DFT results

Within PET-OMAD-S+D3(BJ) (machine-learned potential), AsBa6N2P (space group Fm-3m) is found to have a volume of 29.2 Å³ per atom.
AlIn2Sb3 (space group I-4m2) was studied in PET-OMat-S (machine-learned potential), where its volume equals 34.3 Å³ per atom.
Au3CuSn4 (space group C2/m) was studied in MACE-MPA-0 (machine-learned potential), where its volume equals 22.8 Å³ per atom.
Within PBE, Cu2NiRh (space group Pmm2) is found to have a volume of 12.3 Å³ per atom.
Within MACE-MPA-0 (machine-learned potential), β-Sn (space group I41/amd) is found to have a volume of 28.4 Å³ per atom. In experiments on it, the volume is 27.06 Å³/atom (298 K, diffraction).
Within PET-MAD-S 1.6+D3(BJ) (machine-learned potential), BiNaS2 (space group Fdd2) is found to have a volume of 23.1 Å³ per atom.
wolframite-type O4WZn was studied in SevenNet-0 (machine-learned potential), where its volume equals 11.6 Å³ per atom. Experimentally, it has a volume of 11.07 Å³/atom (293 K, diffraction).
Pb3S5Sn2 (space group C2/m) was studied in LDA, where its volume equals 23.9 Å³ per atom.
HfO8Ru2Ta (space group C2/m) was studied in r2SCAN, where its volume equals 11.4 Å³ per atom.
Within PBE, YGaAl2O6 (space group R32) is found to have a volume of 10.0 Å³ per atom.
Within PET-OMat-S (machine-learned potential), ordered Hf0.5Ti0.5O2 (space group I-4m2) is found to have a volume of 12.9 Å³ per atom.
CGe3PbSi2Sn (space group Pm) was studied in PBEsol, where its volume equals 22.0 Å³ per atom.
Within SevenNet-0 (machine-learned potential), Ca4F6O (space group P4_2/nmc) is found to have a volume of 14.9 Å³ per atom.
FeNi3 (space group Fm-3m) was studied in PET-OMat-S (machine-learned potential), where its volume equals 11.1 Å³ per atom. In experiments on FeNi3 (Pm-3m), the volume is 11.14 Å³/atom (diffraction).
AgAl6 (space group R-3) was studied in PBEsol, where its volume equals 16.3 Å³ per atom.
S2Sn (space group Fd-3m) was studied in PET-MAD-S 1.6 (machine-learned potential), where its volume equals 23.6 Å³ per atom.
CoGe2NiPd2Si2 (space group Pm) was studied in SevenNet-0 (machine-learned potential), where its volume equals 14.1 Å³ per atom.
ordered Mg0.5Cd0.5In2O4 (space group F-43m) was studied in MACE-MPA-0+D3(BJ) (machine-learned potential), where its volume equals 13.6 Å³ per atom.
ordered Na2Se0.5S2.5 (space group Cm) was studied in r2SCAN+rVV10, where its volume equals 21.0 Å³ per atom.
Within PBEsol, Al5In (space group P2/m) is found to have a volume of 17.8 Å³ per atom.
Within PBE, ordered In0.25Ga0.75Sb0.75As0.25 (space group Amm2) is found to have a volume of 29.8 Å³ per atom.
Within CHGNet 0.3.0 (machine-learned potential), NbGe2 (space group P6222) is found to have a volume of 16.5 Å³ per atom.
Within r2SCAN, ordered Sn0.5Si0.5O2 (space group Cmmm) is found to have a volume of 9.9 Å³ per atom.
Within PBE, ordered Sc0.25Al0.75N (space group Pm-3m) is found to have a volume of 9.4 Å³ per atom.
Within r2SCAN, CuAu-ordered In0.5Ga0.5Sb is found to have a volume of 32.0 Å³ per atom.
Within PBEsol, CdZn2O3 (space group P31m) is found to have a volume of 13.2 Å³ per atom.
In (space group Fm-3m) was studied in PET-MAD-S 1.6 (machine-learned potential), where its volume equals 26.0 Å³ per atom. Measurements on In (I4/mmm) find a volume of 25.49 Å³/atom (diffraction).
ordered Ba2Zr0.5Ti0.5SnO6 (space group I4/mmm) was studied in MACE-MPA-0+D3(BJ) (machine-learned potential), where its volume equals 14.1 Å³ per atom.
BrSSb (space group Pnma) was studied in PBE+D3(BJ), where its volume equals 26.0 Å³ per atom. As measured, BrSSb (Pnma) has a volume of 26.01 Å³/atom (diffraction).
Within PBE, MoNi (space group P4/nmm) is found to have a volume of 13.4 Å³ per atom.
Within MACE-MPA-0 (machine-learned potential), AgBaNiP2 (space group I-4m2) (remark: doubtful: it relaxed to a cell whose proportions differ from the given one's by over 8%) is found to have a volume of 21.0 Å³ per atom.
C3Hf2Ti (space group P-3m1) was studied in PET-MAD-S 1.6 (machine-learned potential), where its volume equals 11.8 Å³ per atom.